Zr4NiGa in I422 by r2SCAN+rVV10 → average volume per atom 19.1 Å³ per atom
3R-TaSe2 in R3m, at 2 GPa by r2SCAN+rVV10 → average volume per atom 21.4 Å³ per atom [experiment: TaSe2 (P63/mmc) at ambient pressure: volume = 21.67 Å³/atom (diffraction)]
Y3Te2Se in P-3m1 by DFT (r2SCAN) → average volume per atom 27.5 Å³ per atom
Zr4B2SnGe in P-6m2 by SCAN → average volume per atom 18.4 Å³ per atom